Calculated properties

Formula  Symmetry  System  Theory  Remark  Result  experimental value
MoHf₂Si₂  P4/mbm, #127  -  r2SCAN  -  elastic constant C33 276.5 GPa; elastic constant C44 147.2 GPa; Poisson's ratio (Hill average) 0.233; longitudinal speed of sound in a polycrystal 5.784 km/s; transverse speed of sound in a polycrystal 3.414 km/s; elastic Debye temperature 441.5 K  -
B2 AlNi  Pm3̄m, #221  -  r²SCAN-L  -  density of states within about 0.4 eV of the Fermi level 0.456 states/eV per atom  -
SnAg₂MgTe₄  I4̄, #82  silicon at the tin position, 1 out of 5  PBEsol  -  substitution energy 0.32 eV  -
AlTi₅Sb₂(101)  I4/mcm, #140  11.5 Å thick film  PBEsol  -  calculated band gap 0.00 eV  -
Rb₄OBr₂(100)  I4/mmm, #139  13.5 Å thick film  r²SCAN+D3(BJ)  doubtful: it includes the strain energy of another functional's geometry  surface energy 0.23 J/m2  -
Al₂ZnCu₄Sc  P4/mmm, #123  -  LDA (VWN)  -  density of states within about 0.4 eV of the Fermi level 0.391 states/eV per atom  -
AsAgSe₂  R3̄m, #166  -  r²SCAN+D3(BJ)  -  volume 21.0 Å³/atom  volume 22.54 Å³/atom (diffraction)
Nb3Zn  Pm-3n  neutral Zn-on-Nb antisite, 32-atom cell, Nb-rich  HSE06  doubtful: it includes the strain energy of another functional's geometry  formation energy -0.13 eV  -
Zn₅HgS₄Te₂  R3, #146  neutral mercury-on-sulfur antisite defect (site 1 of 2), 24-atom host supercell  RS-DDH  -  calculated widest gap near the Fermi level 1.440 eV; calculated gap between filled and empty levels 1.440 eV  -
orthorhombic CuGeO₃  Pmma, #51  manganese at the copper position, 1 out of 6  rVV10  not the ground state  net spin moment of the cell 8 μB; largest spin moment on one atom 3.312 μB  -
PdTa₂(001)  Fmmm, #69  12.8 Å thick film  HSE12  -  calculated band gap 0.00 eV  -
β-GaAgO₂(010)  -  14.2 Å thick film  r2SCAN  -  surface energy 1.21 J/m2  -
Lu₂C₃N₆  R32, #155  arsenic at the nitrogen position, 1 out of 18  HSE06  -  lattice constant a 6.327 Å; lattice constant c 14.97 Å; mean distance from the doped site to its nearest neighbour 1.809 Å; change in volume per atom 1.893 %  -
In5Te2Se2S  R3m  Cl substituting for S, 1 in 4  PET-OMat-S (machine-learned potential)  -  substitution energy -0.76 eV  -
VMnP₂O₈F₂  P1̄, #2  -  PBEsol  -  largest spin moment on one atom 3.240 μB  -
Fe2Ni5  C2/c  (001) surface, 12.7 Å film  PBEsol  -  surface energy 2.80 J/m2  -
In₂Te(0001)  P3̄m1, #164  5.5 Å thick film  WC  -  ionization energy 4.19 eV  -
PtCoFe(110)  I4mm, #107  9.5 Å thick film  HSEsol  -  density of states within about 0.2 eV of the Fermi level 0.332 states/eV per atom; spin polarisation near the Fermi level -50.74 %; largest spin moment on one atom 3.521 μB  -
Fe₈Mo₃Sc  P3m1, #156  neutral molybdenum vacancy (next to 12 Fe and 4 Mo), vs. pure elements, 36 atoms/cell  r2SCAN  doubtful  formation energy 3.34 eV  -
In₃Ti₄Hf₂(100)  C2/m, #12  20.7 Å thick film  PBEsol  -  work function 3.86 eV  -
Cu₂AgRu  P3m1, #156  -  BEEF-vdW  doubtful: it includes the strain energy of another functional's geometry  formation energy 0.31 eV/atom  -
orthorhombic CuSrO₂  -  rubidium at the strontium position, 1 out of 8  PBEsol  -  substitution energy 3.31 eV  -
GaNbZr(100)  I4/mmm, #139  9.6 Å thick film  HSE12s  doubtful: it includes the strain energy of another functional's geometry  surface energy 2.32 J/m2  -
Ni₂ZrSi₂  P4/nmm, #129  hafnium at the zirconium position, 1 out of 8  HSE06  doubtful: it includes the strain energy of another functional's geometry  substitution energy 0.39 eV  -